Simulation summary

[optB88-vdW] YRhPtPd (space group Pmmm, orthorhombic): DOS near EF (about ±0.2 eV) = 1.114 states/eV per atom, average Fermi velocity = 3.186 10⁵ m/s
[r2SCAN meta-GGA] SrCaIr2Fe2Si4 (space group C222): minimum optical phonon frequency ω_min at the Γ point (imaginary modes negative) = 113.3 cm^-1
[r2SCAN meta-GGA] GaAl4Sb5 (space group I-4m2): C13 = 40.23 GPa, C33 = 85.58 GPa, C44 = 41.50 GPa, Voigt-Reuss-Hill Poisson ratio ν_VRH = 0.253, empirically estimated Vickers hardness = 4.978 GPa, polycrystalline longitudinal sound velocity = 4.737 km/s
[HSE06+D3] InSe (space group C2/m, monoclinic), ε_biax = +0.75% in the (100) plane (remark: without LO-TO splitting): maximum zone-center phonon frequency (no LO-TO splitting) = 227 cm^-1 [lab value: unstrained InSe (γ (3R), R3m): highest zone-centre phonon 225 cm⁻¹ (single crystal, A1 nonpolar mode, Raman scattering)]
[evGW0@r2SCAN] MgAl2O4 (space group Cmcm), +1% uniaxial strain along [001], other dimensions held: theoretical Eg (direct) = 8.490 eV
[rev-vdW-DF2] delafossite LaCuO2 (space group R-3m, rhombohedral), ε_biax = +1.2% in the (0001) plane: atomic volume = 18.7 Å³ per atom [lab value: unstrained LaCuO2 (R-3m): volume 18.10 Å³/atom (diffraction)]
[r2SCAN meta-GGA] Mo5WH6 (space group P-62m, hexagonal): ρ = 10.63 g cm⁻³, ⟨dNN⟩ = 2.057 Å, lattice parameter along the a axis = 5.044 Å, unit-cell parameter c = 4.748 Å, average nearest-neighbor distance around W (CN = 6) = 2.055 Å, average nearest-neighbor distance around Mo (CN = 6) = 2.059 Å
[r2SCAN+D3(BJ)-ATM] PdCu (space group R-3m, rhombohedral), at the lattice parameters of PdAg: DOS near EF (about ±0.2 eV) = 0.517 states/eV per atom, average Fermi velocity = 6.064 10⁵ m/s, Drude plasma energy ħω_p averaged over directions = 6.112 eV, ħω_p,ab = 6.293 eV, ωp ∥ c = 5.734 eV, ρ × λ (directional average) = 9.042 10⁻¹⁶ Ω m²
[HISS+SOC] Sn2Mg2S3Se (space group Pmm2, orthorhombic): theoretical band gap = 0.82 eV
[r2SCAN meta-GGA] Au2HPS4 (space group P1), +1% biaxial strain in the (001) plane: maximum distance from H to its first-shell neighbors = 1.351 Å, (001) out-of-plane strain = -0.498 %
[r2SCAN meta-GGA] Ag3SbTe4 (space group I-42m, tetragonal): formation energy from the elements = -0.06 eV atom⁻¹
[r2SCAN meta-GGA] HfTi2CuAu2Al3 (space group Amm2, orthorhombic): theoretical band gap = 0.00 eV
[r2SCAN meta-GGA] NiAu4Ag (space group P4/mmm, tetragonal) (remark: without LO-TO splitting): maximum zone-center phonon frequency (no LO-TO splitting) = 210 cm^-1
[r2SCAN meta-GGA] PbCu2O3 (space group Cmmm, orthorhombic): formation energy from the elements = -0.78 eV atom⁻¹
[DFT-LDA] MgCd2Zn3Te6 (space group P3m1, trigonal): effective mass of electrons = 0.08 mₑ
[PET-OMat-S+D3(BJ) (machine-learned potential)] inverse perovskite Ca3SnO, (110)-plane biaxial strain: +2.25%, cell clamped out of plane: minimum optical phonon frequency ω_min at the Γ point (imaginary modes negative) = 100.3 cm^-1
[PET-MAD-S 1.6 (machine-learned potential)] In2Si2S3O3 (space group P1), +2% uniaxial strain along [001], other dimensions held: minimum optical phonon frequency ω_min at the Γ point (imaginary modes negative) = 47.67 cm^-1
[DFT (PBEsol)] Ru2Si (space group Fm-3m, cubic), pressurized to 8 GPa: atomic volume = 13.9 Å³ per atom
[DFT (PBEsol)] Ti4ZnInO2 (space group P-6m2, hexagonal): atomic volume = 13.3 Å³ per atom
[r2SCAN meta-GGA] LaNbO4 (space group I4_1/amd, tetragonal): ρ = 4.958 g cm⁻³, ⟨dNN⟩ = 1.948 Å, lattice parameter along the a axis = 7.589 Å, unit-cell parameter c = 6.881 Å, average Nb-site bond length (4 nearest neighbors) = 1.848 Å [lab value: LaNbO4 (monoclinic, C2/c): density 5.906 g/cm³ (powder, X-ray density, XRD unit cell)]
[r2SCAN meta-GGA] PdGaSn (space group F-43m, cubic): formation energy from the elements = -0.39 eV atom⁻¹
[HSE06 hybrid DFT] MgCdZn2TeSe3 (space group Cm): theoretical Eg (direct) = 2.165 eV
[DFT-LDA] CaCu4Tl (space group F-43m, cubic): DOS near EF (about ±0.2 eV) = 0.481 states/eV per atom
[MACE-MPA-0 (machine-learned potential)] K2SeO4 (space group I4/mmm): C44 = 14.30 GPa, Voigt-Reuss-Hill Poisson ratio ν_VRH = 0.208, polycrystalline longitudinal sound velocity = 4.587 km/s, speed of sound (shear waves, polycrystal) = 2.787 km/s, Debye temperature from elastic constants = 363.3 K
[DFT-LDA] TaNbN2 (space group P-62m): DOS near EF (about ±0.4 eV) = 0.121 states/eV per atom
[GW (G₀W₀@r2SCAN)] Li2YAlSeS3 (space group Pm, monoclinic), at the lattice parameters of Li2YScSeS3: theoretical Eg (direct) = 3.055 eV
[PET-OMat-S+D3(BJ) (machine-learned potential)] delafossite CuGaO2 (space group R-3m), +1% biaxial strain in the (10-10) plane: energy difference ΔE with respect to the unstrained lattice = 2.536 meV atom⁻¹, mean in-plane stress σ∥ (positive = tensile) = 3.596 GPa
[sX-LDA] In2Ga3AlAs6 (space group P3m1, trigonal): theoretical Eg (direct) = 0.562 eV
[DFT (PBEsol)] BiInSe3 (space group P2_1/m, monoclinic): B0 = 34 GPa
[optB88-vdW] ScRhCuAl (space group F-43m, cubic): formation energy from the elements = -0.69 eV atom⁻¹
[DFT (PBEsol)] ZnCd3Te3S (space group Cm): harmonic average of the effective mass of holes over crystal directions = 0.166 mₑ, Hill shear modulus = 16.98 GPa, modulus of elasticity (Hill average) = 45.55 GPa, Voigt-Reuss-Hill Poisson ratio ν_VRH = 0.341, polycrystalline longitudinal sound velocity = 3.522 km/s
[DFT (PBEsol)] W4Si3Ge5 (space group Imm2), at 15 GPa: minimum optical phonon frequency ω_min at the Γ point (imaginary modes negative) = 130.6 cm^-1